First-principles data

r²SCAN gives Hf3TiO8 [I-42m] a net spin moment of 0.00 Bohr magnetons per atom. As measured, MgPt (P213) has a formation enthalpy of -157 kJ/mol (give or take 0.022, at 298 K, by solution calorimetry). r²SCAN gives MgPt [R-3m] a formation energy of -0.60 eV/atom. r²SCAN gives Ca6PbSiO2 [Fm-3m] a cell volume per atom of 21.6 A^3/atom. HSE gives VBO4 [I-4] a theoretical band-gap energy of 4.55 eV. HSEsol predicts that BeIn15As15Se [Cm] has a net spin moment of 0.00 Bohr magnetons per atom. r2SCAN+U+rVV10 predicts that Cu(HSO4)2 [P21/c] (remark: the magnetic order is undecided) has a magnetic energy difference ΔE = E_other − EFM (lowest-energy other order) of 0.0 meV per magnetic atom. r2SCANh predicts that CaAlSi2 [P-3m1] has a cell volume per atom of 21.1 A^3/atom. HSE gives Ca2In2O5 [Pnma] a theoretical band-gap energy of 2.71 eV.